First-principles data

| compound | symmetry | system | method | remark | mean atomic volume [Å3/atom] | lab value |
|---|---|---|---|---|---|---|
| Cs₃SO₄H | #215 | - | MACE-MPA-0 (machine-learned potential) | - | 24.4 | - |
| CaBi₂HfO₆ | #146 | -1.2% biaxial strain in the (0001) plane | BEEF-vdW | - | 15.2 | - |
| Pb₄SnSe₂Te₃ | #160 | - | r2SCAN | - | 32.1 | - |
| RbB3S5 | P1 | - | AM05 | - | 21.9 | - |
| VAu | P4/nmm | - | r2SCAN | - | 15.5 | - |
| Tl2PbI4 | C2/m | - | N12 | - | 44.4 | - |
| Pb₆CdSe₇ | #139 | - | r2SCAN+rVV10 | - | 28.2 | - |
| ScZrAg₄Ga₂ | #187 | - | MACE-MPA-0 (machine-learned potential) | - | 19.1 | - |
| Nb₂Mo₂CN₂ | #44 | - | HSE06 | - | 11.3 | - |
| K₂SnH₆ | #164 | - | PBEsol | - | 13.8 | - |
| Ga2B5N6P | R3m | - | r2SCAN+SOC | - | 8.3 | - |
| Cs2CaClI3 | Immm | - | PBEsol | - | 44.4 | - |
| zinc-blende GaSb | F-43m | +2% biaxial strain in the (001) plane | mBEEF | - | 29.6 | - |
| Al₄PNSb₂ | #115 | - | PBEsol | - | 20.7 | - |
| Mn2FePb | P4/mmm | - | HSE06 | doubtful | 18.4 | - |
| Cs₂Rb₂Au₂HCl | #10 | - | PET-OMat-S (machine-learned potential) | - | 42.0 | - |
| ZrMoS₃Te | #156 | at 4 GPa | SCAN+rVV10 | doubtful | 19.8 | - |
| CsTl₂InCl₆ | #146 | - | r2SCAN | - | 35.3 | - |
| Pd2PtSn | P4/mmm | - | r2SCAN | - | 16.1 | - |
| LaZnAl₃ | #119 | - | PBEsol | - | 20.1 | - |
| L12 TiPt3 | Pm-3m | at 12 GPa | LDA | - | 13.9 | TiPt3 (Pm-3m) at ambient pressure: volume 14.80 Å³/atom (diffraction) |
| NiP₂ | #58 | - | PET-OMAD-S (machine-learned potential) | - | 13.5 | NiP2 (C2/c): volume 14.50 Å³/atom (diffraction) |
| ordered Zr₀.₅Hf₀.₅GeSb | #99 | - | PET-MAD-S 1.6 (machine-learned potential) | - | 21.0 | - |
| ordered Al₀.₅Ga₀.₅VO₄ | #8 | - | PET-MAD-S 1.6 (machine-learned potential) | - | 11.0 | - |
| Li₂InBiTe₄ | #10 | - | HISS+SOC | - | 28.2 | - |
| NbInGa | #63 | - | HSE06 | - | 18.3 | - |
| Zn2SiGeN4 | Pc | - | r2SCAN | - | 10.8 | - |
| ordered Mg₀.₅Cd₀.₅S₀.₅Se₀.₅ | #25 | at 1.5 GPa | PBEsol | - | 24.7 | - |
| Ga₂PbBr₆ | #146 | -3% biaxial strain in the (0001) plane | rVV10 | - | 31.8 | - |
| Au₃AgZn₂ | #123 | - | PET-OMAD-S (machine-learned potential) | doubtful: it relaxed to a cell whose proportions differ from the given one's by over 8% | 15.8 | - |
| CaAu | #63 | - | SevenNet-l3i5 (machine-learned potential) | - | 25.9 | - |
| Pd₃Ge₂ | #164 | - | PET-MAD-S 1.6 (machine-learned potential) | - | 16.7 | - |